| formula | space group | case | theory | remark | result | measured |
|---|---|---|---|---|---|---|
| Ba2PdO3 | Immm | (010) surface, 8.3 Å film | r²SCAN+rVV10 | - | computed direct band gap 0.566 eV | - |
| ordered W0.5Mo0.5Se2 | Pmma, #51 | - | HSE06@PBE | - | computed direct band gap 1.472 eV | W0.5Mo0.5Se2 (alloy, P63/mmc): smallest direct gap = 1.6 eV (80 K, reflectance) |
| orthorhombic PtSi | Pnma, #62 | (001) surface, 11.8 Å thick | GGA-PBEsol | - | mean distance to the closest neighbouring atom 2.404 Å; vertical distance between the film's topmost and bottommost nuclei 10.82 Å; minimum nearest-neighbour distance 2.367 Å | - |
| zinc-blende BP | F-43m, #216 | - | optB88-vdW | - | longitudinal sound speed in the polycrystalline material 11.34 km s⁻¹; transverse elastic wave velocity in the polycrystal 7.474 km s⁻¹; θD^el 1069 K | Debye temperature = 980 K (sphalerite, approximate) |
| NiSi2 | Fm-3m, #225 | (110) surface, 3.8 Å thick | r²SCAN | - | specific surface energy 1.37 J/m² | - |
| Ga2Al2SbAs3 | C2, #5 | substitutional silicon on the aluminum site (next to 4 As), 1 out of 12 | MACE-MPA-0 (machine-learned potential) | - | substitutional energy 1.34 eV | - |
| HfO2 | Pbca, #61 | (001) surface, 5.1 Å thick | GGA-PBE | - | specific surface energy 1.50 J/m² | - |
| CuCrSe2 | R3m, #160 | (11-20) surface, 3.7 Å thick | r²SCAN | doubtful: it includes the strain energy of another functional's geometry | specific surface energy 0.48 J/m² | - |